First-principles data

DFT-r2SCAN gives InAuSb<sub>2</sub> (space group P3m1) a density of states within about 0.2 eV of the Fermi level of 0.509 states/eV per atom and a mean Fermi velocity of 6.726 10⁵ m/s.
WC predicts that Zr<sub>3</sub>Cu<sub>4</sub>Ge<sub>2</sub> (space group P-62m) has a density of states within about 0.2 eV of the Fermi level of 0.362 states/eV per atom.
DFT (LDA) predicts that InGaNAs (space group R3m) ((11-20) biaxial strain, ε = +2%) has a density of states within about 0.2 eV of the Fermi level of 0.326 states/eV per atom, an energy relative to the unstrained cell of 5.426 meV/atom and a mean in-plane stress, positive in tension of 2.176 GPa.
LDA+SOC gives Cu3Au-type TiZn<sub>3</sub> a density of states within about 0.2 eV of the Fermi level of 0.773 states/eV per atom and a mean Fermi velocity of 3.611 10⁵ m/s.
RPBE predicts that CaF2-type PtAl<sub>2</sub> has a density of states within about 0.2 eV of the Fermi level of 0.404 states/eV per atom and a mean Fermi velocity of 9.820 10⁵ m/s.
DFT-PBE gives In3AlP3As (space group Amm2) (at 2 GPa) a density of states within about 0.2 eV of the Fermi level of 0.498 states/eV per atom.
DFT-PBEsol gives Ni<sub>2</sub>Cu (space group I4/mmm) a density of states within about 0.2 eV of the Fermi level of 1.810 states/eV per atom, a mean Fermi velocity of 1.910 10⁵ m/s, a spin polarisation near the Fermi level of -59.24 % and a largest spin moment on one atom of 0.440 μB.
WC gives gray antimony (Sb) ((0001) biaxial strain, ε = +1%) (remark: doubtful: the k-mesh, or the interpolation on it, may be too coarse) a density of states within about 0.2 eV of the Fermi level of 0.067 states/eV per atom.
DFT-r2SCAN gives LiVO<sub>2</sub> (space group R-3m) a density of states within about 0.2 eV of the Fermi level of 0.516 states/eV per atom and a mean Fermi velocity of 2.897 10⁵ m/s.
DFT-PBEsol predicts that CrTiCN (space group R3m) ((0001) biaxial strain, ε = +1%) (remark: not the ground state) has a density of states within about 0.2 eV of the Fermi level of 0.703 states/eV per atom, a mean Fermi velocity of 2.591 10⁵ m/s, a spin polarisation near the Fermi level of 42.70 %, a largest spin moment on one atom of 1.793 μB, an energy relative to the unstrained cell of 2.102 meV/atom and a mean in-plane stress, positive in tension of 4.265 GPa.
DFT-r2SCAN predicts that Ag<sub>2</sub>Cu<sub>3</sub>NiSn<sub>2</sub> (space group Pm) has a density of states within about 0.2 eV of the Fermi level of 0.330 states/eV per atom.
WC predicts that CdPbO<sub>2</sub> (space group P4/mmm) has a density of states within about 0.2 eV of the Fermi level of 0.100 states/eV per atom.
TPSS gives MgTl2N2 (space group R-3m) (remark: doubtful) a density of states within about 0.2 eV of the Fermi level of 0.033 states/eV per atom.
revTPSS predicts that NiAg<sub>2</sub>Cu<sub>4</sub> (space group I4mm) ((001) biaxial strain, ε = -3%) has a density of states within about 0.2 eV of the Fermi level of 0.384 states/eV per atom.
PBE+D3(BJ) predicts that NbPt<sub>2</sub>S<sub>2</sub>Te<sub>4</sub> (space group P3m1) ((0001) biaxial strain, ε = -1%) has a density of states within about 0.2 eV of the Fermi level of 0.557 states/eV per atom, an energy relative to the unstrained cell of 1.425 meV/atom and a mean in-plane stress, positive in tension of -1.025 GPa.
DFT-PBEsol predicts that NbIr (space group Pmma) has a density of states within about 0.2 eV of the Fermi level of 0.982 states/eV per atom, a Drude plasma energy (mean over directions) of 6.448 eV and a resistivity times mean free path, ρλ (mean over directions) of 6.815 10⁻¹⁶ Ω m².
DFT-PBE predicts that Cu<sub>6</sub>InSn (space group P4/mmm) has a density of states within about 0.2 eV of the Fermi level of 0.304 states/eV per atom.
DFT-PBE predicts that TiTaAl<sub>6</sub> (space group P4/mmm) ((001) biaxial strain, ε = +0.5%) has a density of states within about 0.2 eV of the Fermi level of 0.290 states/eV per atom, an energy relative to the unstrained cell of 0.665 meV/atom and a mean in-plane stress, positive in tension of 1.423 GPa.
DFT-PBE predicts that tetragonal SrRuO<sub>3</sub> (space group I4/mcm) has a density of states within about 0.2 eV of the Fermi level of 0.451 states/eV per atom and a spin polarisation near the Fermi level of -32.29 %.
PBE+D4 gives AuO<sub>2</sub> (space group Cmcm) (uniaxial strain ∥ [100]: -1.6%) a density of states within about 0.2 eV of the Fermi level of 0.772 states/eV per atom.
DFT-r2SCAN predicts that FeAl (space group Pm-3m) ((001) biaxial strain, ε = +1.6%) has a density of states within about 0.2 eV of the Fermi level of 1.101 states/eV per atom, a mean Fermi velocity of 3.270 10⁵ m/s, a spin polarisation near the Fermi level of -67.15 % and a largest spin moment on one atom of 2.129 μB. Experiment gives unstrained FeAl (Pm-3m) an ordered moment of 0 μB (for Fe).
DFT-PBEsol gives RhAl3 (space group Pm-3m) (+1% uniaxial strain along [111]) a density of states within about 0.2 eV of the Fermi level of 0.315 states/eV per atom, a mean Fermi velocity of 6.182 10⁵ m/s, an energy relative to the unstrained cell of 0.581 meV/atom and a uniaxial stress, positive in tension of 1.315 GPa.
DFT-PBE predicts that SrCaCu<sub>2</sub>Se<sub>4</sub> (space group P4/mmm) has a density of states within about 0.2 eV of the Fermi level of 0.312 states/eV per atom.
DFT (LDA) gives Ge2Ga2Te5 (space group P-3m1) (-2.4% biaxial strain in the (0001) plane) (remark: doubtful: the k-mesh, or the interpolation on it, may be too coarse) a density of states within about 0.2 eV of the Fermi level of 0.415 states/eV per atom.
DFT-PBEsol gives AgAl (space group R-3m) a density of states within about 0.2 eV of the Fermi level of 0.327 states/eV per atom.
DFT (LDA) predicts that a sheet of SnTaVS<sub>6</sub> has a density of states within about 0.2 eV of the Fermi level of 0.511 states/eV per atom, a spin polarisation near the Fermi level of 59.16 % and a largest spin moment on one atom of 0.685 μB.
DFT-PBEsol predicts that VAu4 (space group I4/m) (+1.2% biaxial strain in the (110) plane) has a density of states within about 0.2 eV of the Fermi level of 0.985 states/eV per atom, a spin polarisation near the Fermi level of 68.41 % and a largest spin moment on one atom of 1.896 μB. Measurements on unstrained VAu4 (I4/m) find an ordered moment of 1 μB (for V, pulsed-field magnetization).
AM05 gives ZrTiS<sub>4</sub> (space group R-3m) a density of states within about 0.2 eV of the Fermi level of 0.451 states/eV per atom.
LAK gives MnFeCo (space group I4mm) (uniaxial strain ∥ [100]: +2%) a density of states within about 0.2 eV of the Fermi level of 0.500 states/eV per atom, a mean Fermi velocity of 4.037 10⁵ m/s, a spin polarisation near the Fermi level of -32.03 % and a largest spin moment on one atom of 3.182 μB.
DFT-r2SCAN gives WMoN2 (space group P-3m1) a density of states within about 0.2 eV of the Fermi level of 0.426 states/eV per atom and a mean Fermi velocity of 7.614 10⁵ m/s.
optB88-vdW predicts that AlB2-type VB<sub>2</sub> has a density of states within about 0.2 eV of the Fermi level of 0.414 states/eV per atom and a mean Fermi velocity of 4.784 10⁵ m/s.
DFT (LDA) predicts that Sr<sub>2</sub>ZrNbO<sub>6</sub> (space group I4/m) ((100) biaxial strain, ε = +1.2%) has a density of states within about 0.2 eV of the Fermi level of 0.228 states/eV per atom, an energy relative to the unstrained cell of 3.956 meV/atom and a mean in-plane stress, positive in tension of 3.929 GPa.